r²SCAN+rVV10 gives MnS$_{2}$ (manganese disulphide) (Pmn2$_{1}$) an atomic volume of 18.3 Å³ per atom. Experimentally, MnS2 (Pa-3) has a volume of 18.76 Å³/atom (diffraction).

r²SCAN predicts that SrBi$_{6}$O$_{4}$(PO$_{4}$)$_{4}$ (P$\bar{1}$) has a C44 of 51.4 GPa, a C55 of 41.7 GPa, a C66 of 30.3 GPa, a C14 of -1.0 GPa, a C15 of -22.7 GPa and a C16 of -5.6 GPa.

r²SCAN+SOC predicts that Ca$_{5}$(BO$_{3}$)$_{3}$F (Cm) has a magnitude of the valence-band spin splitting of 0.00 meV and a conduction band spin-splitting energy of 0.00 meV.

r²SCAN gives Sr5Zn5Ga2 (C2/m) a density of electronic states at ε$_{F}$ of 0.70 per eV per atom.

HSE gives CsUO$_{3}$ (Pm$\bar{3}$m) a theoretical E$_{g}$ (direct) of 3.73 eV.

r²SCAN gives Na$_{2}$BaSi$_{2}$O$_{6}$ (P2$_{1}$) a C46 of -5.6 GPa.

r²SCAN+SOC gives Cs$_{2}$LiRhH$_{6}$ (P$\bar{3}$m1) a magnitude of the valence-band spin splitting of 0.00 meV, a k-linear spin-splitting coefficient of the valence band of 0.00 eV Å, a conduction band spin-splitting energy of 0.00 meV and a CB spin-splitting coefficient α of 0.00 eV Å.

r²SCAN predicts that Zr$_{2}$CuP (P2$_{1}$/m) has a NN Cu–P separation of 2.34 Å and a NN Zr–P separation of 2.70 Å.

r²SCAN predicts that Ca$_{2}$AgZn$_{3}$ (Fmmm) has an imaginary part of the dielectric constant due to interband transitions at 3 eV of 4.1 and an imaginary part of the dielectric constant due to interband transitions at 5 eV of 4.6.

r²SCAN+rVV10 predicts that Ba$_{3}$Ag$_{2}$Bi$_{4}$ (C2/m) has an imaginary part of the dielectric constant due to interband transitions at 0.5 eV of 34, an imaginary part of the dielectric constant due to interband transitions at 0.75 eV of 33, an imaginary part of the dielectric constant due to interband transitions at 1 eV of 20, an imaginary part of the dielectric constant due to interband transitions at 1.25 eV of 17, an imaginary part of the dielectric constant due to interband transitions at 1.5 eV of 15 and an imaginary part of the dielectric constant due to interband transitions at 2 eV of 14.

r²SCAN predicts that Pd$_{2}$SnSb (P$\bar{6}$m2) has a Re ε$_{r}$ at 633 nm wavelength of -12 and an imaginary relative permittivity (2nk) at 633 nm of 17.

r²SCAN gives Mg$_{5}$Pd (Cmmm) a mean Mg Bader volume of 10.8 Å^3 and a mean Pd Bader volume of 60.5 Å^3.

r²SCAN predicts that BaSrF4 (P4/mmm) has a C11 of 104 GPa, a C12 of 46.5 GPa, a C13 of 46.8 GPa, a C33 of 113 GPa, a C44 of 28.7 GPa and a C66 of 31.1 GPa.

r²SCAN predicts that Sr4Pt3Ag (Pmm2) has a principal component of the electric field gradient at the silver site of 8.53 ×10²¹ V/m² and an asymmetry parameter η of the Ag EFG tensor of 0.55.

r²SCAN gives Ba2MgIn (Fm-3m) an atomic volume of 39.7 Å³ per atom.

r²SCAN+rVV10 gives Rb3LaPu2S6 (C2/m) a Pu 5f PDOS per atom integrated over occupied states of 5.3, a Pu 5f-band center vs. VBM (occupied states) of -0.68 eV, a S 3p PDOS per atom integrated over occupied states of 4.8 and a S 3p-band center vs. VBM (occupied states) of -2.68 eV.

r²SCAN gives Ca$_{2}$Pd$_{2}$Cu$_{4}$P$_{5}$ (I4/mmm) a Pd 4d PDOS per atom integrated over occupied states of 9.3, a mean energy of the filled palladium 4d states measured from the Fermi level of -3.77 eV, a Cu 3d PDOS per atom integrated over occupied states of 9.7, a mean energy of the filled copper 3d states measured from the Fermi level of -3.45 eV, a P 3p PDOS per atom integrated over occupied states of 4.1 and a mean energy of the filled phosphorus 3p states measured from the Fermi level of -4.60 eV.

r²SCAN gives Zr$_{5}$O$_{2}$N$_{5}$ (C2/m) a C46 of 1.8 GPa.

r²SCAN predicts that YPd6Cu5 (Cmmm) has a volume-normalized absorption cross section of a small nanosphere in water (400–700 nm) of 15 μm²/μm³ and a volume-normalized absorption cross section of a small nanosphere in water (700–1350 nm) of 6.0 μm²/μm³.

r²SCAN predicts that YTi$_{2}$Rh$_{4}$Al (R$\bar{3}$m) has an ω$_{p}$ of 3.69 eV, a root-mean-square Fermi velocity of 2.78 ×10⁵ m/s, an interconnect figure of merit ρλ of 11.0 ×10⁻¹⁶ Ω m², a lowest Drude plasma frequency of 3.10 eV, a maximum plasma frequency of 3.96 eV and a resistivity × MFP along the best axis of 9.80 ×10⁻¹⁶ Ω m².

r²SCAN predicts that Ti$_{3}$Fe$_{2}$Co (P4/mmm) has an average net Bader charge per Ti atom of 1.28 e, an average net Bader charge per Fe atom of -1.28 e and an average net Bader charge per Co atom of -1.27 e.

r²SCAN predicts that Zr$_{4}$Ru$_{5}$Al (P4/mmm) has an ω$_{p}$ of 4.28 eV, a root-mean-square Fermi velocity of 6.74 ×10⁵ m/s, an interconnect figure of merit ρλ of 19.7 ×10⁻¹⁶ Ω m², a lowest Drude plasma frequency of 3.21 eV, a maximum plasma frequency of 4.72 eV and a resistivity × MFP along the best axis of 16.3 ×10⁻¹⁶ Ω m².

HSE gives Sr$_{3}$SeO$_{6}$ (Cc) a theoretical E$_{g}$ (direct) of 4.44 eV and a theoretical electronic band gap E$_{g}$ with SOC included of 4.44 eV.

r²SCAN shifted to the HSE06 gap predicts that Sr$_{6}$La$_{4}$Zn$_{3}$Ru$_{2}$O$_{20}$ (P1) has a refractive index in the long-wavelength limit of 2.15, an electronic part of the relative permittivity (ε$_{el}$) of 4.64, an optical constant n at 589 nm of 2.27, a double refraction at long wavelengths of 0.029, a double refraction for 589 nm light of 0.056 and a photon energy hν at the 1 per micron onset of direct absorption of 2.61 eV.

GW (G₀W₀@r²SCAN) predicts that Ca$_{5}$Nb$_{4}$O$_{15}$ (P$\bar{3}$m1) has a theoretical E$_{g}$ (direct) of 4.56 eV, a quasiparticle renormalization factor Z at the VBM of 0.75, a renormalisation factor Z at the conduction-band minimum of 0.79, a theoretical electronic band gap E$_{g}$ with SOC included of 4.45 eV and a theoretical E$_{g}$^dir (with SOC) of 4.51 eV.

HSE gives InSnSb (R3m) a theoretical electronic band gap E$_{g}$ with SOC included of 0.00 eV.

r²SCAN gives Sr$_{2}$MnPt$_{4}$Ge$_{3}$ (P$\bar{4}$m2) a magnitude of C$_{Q}$(Mn) of 26.9 MHz and a highest ν$_{NQR}$(Mn) of 8.08 MHz.

r²SCAN+U+rVV10 gives YbCo(OH)$_{2}$Cl$_{2}$ (Pm) a formation energy from the elements of -1.69 eV/atom.

r²SCAN+rVV10 predicts that Ba$_{3}$Al$_{2}$P$_{4}$ (C2/c) has a compression modulus of 50 GPa.

r²SCAN predicts that TlGaP$_{4}$O$_{12}$ (C2/m) has a mean Tl Bader volume of 29.6 Å^3, a mean Ga Bader volume of 6.6 Å^3, a mean P Bader volume of 2.9 Å^3 and a mean O Bader volume of 16.1 Å^3.

r²SCAN gives SrAgIn$_{5}$ (P4/mmm) an unscreened Drude plasma frequency ħω_p of 6.17 eV, a smallest principal value of unscreened ħω_p of 5.29 eV, a lowest-energy plasmon of 11.29 eV, a plasmonic figure of merit −ε′/ε″ at 633 nm of 1.1, a solar absorptance α$_{s}$ (opaque) of 23 % and a VLT (10 nm film) of 22 %.

r²SCAN predicts that CsKNaF$_{3}$ (P2$_{1}$/m) has an atomic volume of 19.1 Å³ per atom.